First-principles data

Pnma BaI2(001) on I-42d CuGaSe2(101) by r2SCAN+rVV10 -> work of separation (WoS) 0.309 J/m2, shortest distance across the interface 2.60 Å, interface dipole Δ -0.738 eV
titanium carbide (100)/rhombohedral copper aluminum oxide (11-20) by r2SCAN+rVV10 -> shortest distance across the interface 2.17 Å, interface dipole Δ 0.145 eV
titanium nitride (100)/RbSmS2(0001) by r2SCAN+rVV10 -> shortest distance across the interface 3.30 Å, interface dipole Δ 0.809 eV
AlSb/Hg0.0625Zn0.8125Mg0.125Te on AlSb(110) by HSE06 + spin-orbit coupling -> valence band offset E_v(AlSb) − E_v(Hg0.0625Zn0.8125Mg0.125Te) 0.469 eV, computed E_g(AlSb) 1.54 eV, computed E_g(Hg0.0625Zn0.8125Mg0.125Te) 1.82 eV
antimony(0001) contact to 1L bismuth selenide by r2SCAN+rVV10 with HSE06 band edges (remark: this method failed a lab check: a barrier's change between two contacts, against spectra) -> p-type Schottky barrier 1.67 eV
beryllium oxide (11-20) on sodium fluoride (100) by r2SCAN+rVV10 with HSE06 band edges -> valence band offset E_v(BeO) − E_v(NaF) 2.85 eV, conduction band offset E_c(BeO) − E_c(NaF) 3.61 eV
LiAlGe(110)/molybdenum diselenide (0001) by r2SCAN+rVV10 -> work of separation (WoS) 0.345 J/m2, shortest distance across the interface 2.73 Å, interface dipole Δ -0.447 eV
R-3m BaGeF6(10-10) on P42/nmc ZrO2(001) by r2SCAN+rVV10 with HSE06 band edges -> valence band offset E_v(BaGeF6) − E_v(ZrO2) -2.41 eV, conduction band offset E_c(BaGeF6) − E_c(ZrO2) 0.448 eV
SrZr0.25Sn0.75O3/Ba0.5Ca0.5Hf0.75Ge0.25O3 interface, (001) orientation, at the in-plane lattice constant of Ba0.5Ca0.5Hf0.75Ge0.25O3 by a dielectric-dependent hybrid + spin-orbit coupling (remark: this method failed a lab check: barrier for electrons) -> conduction band offset E_c(Ba0.5Ca0.5Hf0.75Ge0.25O3) − E_c(SrZr0.25Sn0.75O3) 0.911 eV
CaIn2P2(0001) on lutetium orthovanadate (100) by r2SCAN+rVV10 with HSE06 band edges -> valence band offset E_v(CaIn2P2) − E_v(LuVO4) 3.21 eV, conduction band offset E_c(CaIn2P2) − E_c(LuVO4) -0.0676 eV
P-6m2 WC(10-11) on P-3m1 Sb2Te(0001) by r2SCAN+rVV10 -> work of separation (WoS) 1.54 J/m2, shortest distance across the interface 2.71 Å, contact potential difference Φ(WC) − Φ(Sb2Te) -0.0670 eV
Zn2SiO4 phase II by r2SCAN -> volume per atom 11.3 Å^3/atom; vs observed: Zn2SiO4 (R-3): volume 12.42 Å³/atom (diffraction)